Simulation summary

Formula & Space group & System & observed & Functional & Remark & Result \\
\hline
ordered PbMgS0.5Se1.5 & P3m1 & - & - & DFT-PBEsol & - & CBM effective mass 0.42 m_0 \\
Cs2WBr4I2 & I4/mmm & - & - & PBEsol+SOC & doubtful: a missing or small moment may come from starting with too little spin, or none & DOS within ~0.2 eV of EF 1.033 states/eV per atom \\
PdNi5 intermetallic & C2/m & - & - & DFT-r2SCAN & - & calculated band gap 0.00 eV \\
Ti2GaN & P63/mmc & +0.75% uniaxial strain along [0001] & - & r²SCAN+D3(BJ) & - & volume per atom 12.7 Å^3/atom \\
anatase-type tin(IV) oxide & I41/amd & - & SnO2 (cassiterite, P42/mnm): transverse speed of sound 3.4 km/s (mean value for mineral); SnO2 (rutile, P42/mnm): Debye temperature 563 K & DFT-PBEsol & - & polycrystalline transverse sound velocity 2.865 km/s; elastic Debye temperature θD 400.1 K \\
MnGa2SbO8 & Cmmm & - & - & DFT-PBEsol & - & net magnetic moment μ 0.17 μ_B/atom \\
rocksalt stannous selenide & Fm-3m & - & a = 6.02 Å (diffraction); SnSe (Pnma): density 6.18 g/cm³ (theoretical (fully dense) density) & DFT-PBEsol & - & density 6.237 g/cc; mean nearest-neighbor separation 2.974 angstrom; lattice parameter a 5.949 angstrom; minimum pair distance r_min around Sn sites 2.974 angstrom \\
La4GePTe2 & Cmmm & - & - & MACE-MPA-0 (machine-learned potential) & - & energy difference ΔE with respect to the P2/m ordered configuration 93.03 meV/atom \\
GaTaO4 & P-421m & - & - & DFT-r2SCAN & - & energy difference ΔE with respect to the Cmmm ordered configuration 2.726 meV/atom \\
brookite (titanium(IV) oxide) & - & ε_biax = +1.5% in the (001) plane, all other strains zero & unstrained TiO2 (anatase, I41/amd): hole mass 0.8 m_e (298 K) & GFN1-xTB (tight binding) & - & directionally averaged hole effective mass (harmonic mean) 2.848 m_0; energy difference ΔE with respect to the unstrained lattice 4.380 meV/atom; mean biaxial stress (tension positive) 4.716 GPa \\
Sb2Se5 & C2/m & - & - & r²SCAN+D3(BJ) & - & DOS within ~0.2 eV of EF 0.043 states/eV per atom \\
Nb4Ag & Fmmm & - & - & MS2 & - & DOS within ~0.2 eV of EF 0.884 states/eV per atom \\